HfTi3O8 (Cmmm) by optB86b-vdW => volume 9.7 Å³ per atom
Ga2Al2SiO8 (Cm) by MACE-MPA-0+D3(BJ) (machine-learned potential) => volume 10.1 Å³ per atom
ScNbO4 (P-4m2) by GGA-PBE => volume 10.8 Å³ per atom
Sn2SSe3 (P3m1) by PBE+D3(BJ) => volume 24.8 Å³ per atom
La2Cu2V3O10 (I4/mmm) by PBE+U => volume 11.8 Å³ per atom
WMo7N8 (P2/m) by GGA-PBE => volume 10.1 Å³ per atom
Mg2CdHgTe4 (Cm), -1% (010) biaxial strain by PET-OMat-S (machine-learned potential) => volume 35.1 Å³ per atom
Ni by r2SCAN meta-GGA => volume 10.5 Å³ per atom [lab value: volume = 10.94 Å³/atom (diffraction)]